First-principles data

| Formula | Space group | Case | experimental value | Theory | Remark | Result |
|---|---|---|---|---|---|---|
| ZnPbSn2P3Sb | P1, #1 | -1% (100) biaxial strain | - | GAM | - | theoretical smallest direct gap 0.837 eV |
| lithium orthovanadate | P-43m, #215 | - | - | HSE06+BSE | - | binding energy of the first direct exciton 2.440 eV; energy of the lowest optically active exciton 3.414 eV; n_BSE(589 nm) 1.865 |
| Ga2Al2P3As | R3m, #160 | - | - | PET-OMat-S (machine-learned potential) | - | directionally averaged lattice thermal conductivity κ_L at 300 K 33.93 W/(m K); κ_ph(300 K) perpendicular to the c axis 38.52 W/(m K); lattice thermal conductivity in the c direction at 300 K 24.75 W/(m K); direction-averaged lattice contribution to the thermal conductivity at 300 K with every element isotopically pure 34.62 W/(m K) |
| Sr2Ga3Ge | Pmm2, #25 | - | - | AM05 | - | N(E) within ~0.2 eV of E_F 0.331 states/eV per atom |
| Al2SnSe | I-42d | - | - | DFT-LDA | - | average electron effective mass 0.08 m_e |
| CdCN2 | I-42d | -1.5% biaxial strain in the (100) plane | unstrained CdCN2 (R-3m): volume 13.10 Å³/atom (diffraction) | r²SCAN | - | V/N 17 A^3/atom |
| BaLaAuS2Se | Cmcm, #63 | - | - | GGA-PBEsol | - | theoretical smallest direct gap 1.623 eV |
| YPdZn | Cmcm, #63 | - | - | r²SCAN | - | N(E) within ~0.2 eV of E_F 0.522 states/eV per atom; isotropically averaged Drude plasma energy 4.739 eV; directionally averaged resistivity–mean free path product 14.05 10⁻¹⁶ Ω m² |
| CdBiS2I | C2/m | on the lattice of MgBiS2I | - | r²SCAN | - | theoretical smallest direct gap 2.091 eV |
| Cd2Sn2As2PSb | C2, #5 | - | - | MS2 | doubtful: it includes the strain energy of another functional's geometry | E_form -0.1 eV/atom |
| Sr3Al2As3P | C2, #5 | -1.2% strain applied along the [100] axis | - | GGA-PBEsol | without LO-TO splitting | top zone-centre optical mode 387 1/cm |
| Li3Lu2ScPt3Sn3 | Imm2, #44 | with the lattice vectors of Li3Lu2ScPt3Ge3 | - | r²SCAN | - | theoretical energy band gap 1.1 eV |
| TiNi2Ge | P63/mmc, #194 | with the lattice vectors of ZrNi2Ge | - | DFT-LDA | - | N(E) within ~0.2 eV of E_F 0.828 states/eV per atom |
| Cs2KMoBrF5 | I4mm, #107 | -1.5% (001) biaxial strain | - | r²SCAN | - | largest atomic spin magnetic moment 1.960 Bohr magnetons; E(ε) − E(0) 1.651 meV per atom; average in-plane stress (tensile positive) -0.724 GPa |
| titanium nitride | P63/mmc, #194 | relaxed from the NiAs structure type | - | HSE | doubtful: it includes the strain energy of another functional's geometry | E − E_rocksalt 218.4 meV per atom |
| Rb2CuBr3Cl | Amm2, #38 | - | - | GGA-PBEsol | not the ground state | V/N 35 A^3/atom |
| Al6TeSe5 | C2/m, #12 | - | - | SevenNet-l3i5 (machine-learned potential) | - | G_H 32.77 GPa; Hill Young's modulus E_H 83.42 GPa; maximum phonon frequency at Γ (simulation cell) 286.3 1/cm; excess enthalpy over a mechanical mixture of Fm-3m AlTe and Fm-3m AlSe 2.416 meV per atom; ν (Hill average) 0.273; v_L (polycrystal) 4.817 km/s |
| CaYAgZn | F-43m, #216 | - | - | PET-MAD-S 1.6 (machine-learned potential) | - | v_L (polycrystal) 4.145 km/s; transverse elastic wave velocity in the polycrystal 2.373 km/s; elastic Debye temperature θ_D 272.9 K |
| BeHg2MgTe4 | I-4, #82 | - | - | GGA-PBEsol | - | elastic Debye temperature θ_D 174.8 K |
| tantalum pentoxide | Pmmn, #59 | +1.5% (001) biaxial strain | unstrained Ta2O5 (Pmmm): volume 12.73 Å³/atom (diffraction) | GGA-PBEsol | - | V/N 14 A^3/atom |
| Zr3HfSi4 | Pm, #6 | - | - | MACE-MPA-0 (machine-learned potential) | - | lowest q = 0 optical phonon frequency ν_opt (minus sign if imaginary) 103.5 1/cm |
| SrAg5 | P6/mmm, #191 | -3% (11-20) biaxial strain | - | CHGNet 0.3.0 (machine-learned potential) | - | E(ε) − E(0) 9.777 meV per atom; average in-plane stress (tensile positive) -2.461 GPa |
| LiIn2SbTe2 | I-4m2, #119 | +1.5% (110) biaxial strain | - | PET-OMAD-S (machine-learned potential) | - | E(ε) − E(0) 1.734 meV per atom; average in-plane stress (tensile positive) 0.569 GPa |
| Ga4PAsSb2 | Pmm2, #25 | -1.5% strain applied along the [010] axis | - | B3PW91 | - | theoretical energy band gap 1.0 eV |